We ran r2SCAN+rVV10 on PdSnSe3 (space group C2/m) and found that its volume is 26.5 Å³/atom.
When the Ca6MoO8 (311) surface (space group Fm-3m) is calculated with r²SCAN, the surface formation energy is 1.27 J/m^2.
When NbCoAs (space group Pnma) is calculated with r²SCAN, the incompressibility is 213 GPa.
We ran r2SCAN+rVV10 on hexagonal sodium carbonate and found that its volume is 11.8 Å³/atom. Experiment gives Na2CO3 (C2/m) a volume of 11.52 Å³/atom (diffraction).
We ran r²SCAN on iron(II) perrhenate (space group C2/m) and found that its formation energy is -1.71 eV per atom.
We ran r2SCAN+rVV10 on a neutral missing N atom (V_N) in antiperovskite Mg3AsN (remark: unsure) and found that its total magnetic moment change ΔM upon vacancy formation is 0.00 μB.
We ran r2SCAN+rVV10 on SrIrIn4 (space group Pmma) and found that its incompressibility is 70 GPa.
We ran r²SCAN on SrPdIn6 (space group P4/mmm) and found that its magnetic moment is 0.00 μB per atom.
We ran r2SCAN+rVV10 on Pd3CuGa (space group Cmcm) and found that its formation energy is -0.45 eV per atom.
We ran PET-MAD on the (112) surface of Fe6AlGe (space group P4/mmm) and found that its ΔE_ads of undissociated H2O (relaxed and computed with an ML potential) is -0.41 eV.
When Cu7Mn11O24 (space group P1) is calculated with r²SCAN (remark: the magnetic order is undecided), the maximum on-site magnetic moment is 3.33 μB, the saturation magnetization is 0.16 T and the energy of the lowest non-ferromagnetic order relative to the ferromagnetic state is -15 meV per magnetic atom.
We ran the study of doping limits (r2SCAN+rVV10, against HSE06's band edges) on InSiTe3 (space group P-31m) and found that its E_C − E_F at the n-type doping limit is -0.42 eV and its p-type dopability limit above the valence band edge is -0.06 eV.
When the Fe2Co2Al (105) surface (space group I4/mmm) (slab: large) is calculated with RPBE, the DFT-RPBE adsorption energy E_ads of O is -0.599 eV.
When Cu2HgGeTe2S2 (space group C2) is calculated with r2SCAN+rVV10, the volume is 23.6 Å³/atom.
When Hf3As2 (space group Pnma) is calculated with r²SCAN, the formation energy is -1.02 eV per atom.
When La2Zn2O5 (space group Pnma) is calculated with r²SCAN, the high-frequency dielectric constant is 4.43, the lowest optical phonon frequency at Γ is 43 cm^-1 and the highest Γ-point phonon frequency including LO–TO splitting is 613 cm^-1.
We ran r²SCAN on an interstitial O atom (O_i) in Hf5Ge4 (space group Pnma) and found that its binding energy of a single interstitial O atom is 3.18 eV, its change in cell volume induced by one extra oxygen atom is 7.4 Å^3 and its change in total magnetic moment of the cell on adding one O atom is 0.00 μB.
We ran r²SCAN on Zn2As2O7 (space group C2/c) and found that its incompressibility is 90 GPa.
When TiV2Si6 (space group C222) is calculated with r²SCAN, the formation energy is -0.48 eV per atom.
When RbCdBi (space group P4/nmm) is calculated with r2SCAN+rVV10, the volume is 35.3 Å³/atom.
We ran r2SCAN+rVV10 on the (012) surface of BaLaCuTe3 (space group Pnma) (remark: perhaps lowered by a distortion) and found that its surface formation energy is 0.57 J/m^2.
We ran r²SCAN on LiLa4NiO8 (space group Cmmm) and found that its volume is 12.9 Å³/atom.
We ran the study of adsorption in HSE06+D4 (starting from r2SCAN's structures) on the Ti3Re2Cu (001) surface (space group P4/mmm) and found that its HSE06-D4 adsorption energy of OH is -1.79 eV, its HSE06+D4 adsorption energy of chlorine is -2.48 eV and its HSE06+D4 adsorption energy difference ΔE_Cl* − ΔE_OH* is -0.70 eV.
When CsDyZnO3 (space group Cmcm) is calculated with derived from HSE06, and from the study of self-trapping (r2SCAN, with the carrier's self-interaction removed), with any spin-orbit correction (remark: 4f levels left out), the computed band gap (including any spin-orbit correction) minus the self-trapped hole level depth is 2.50 eV.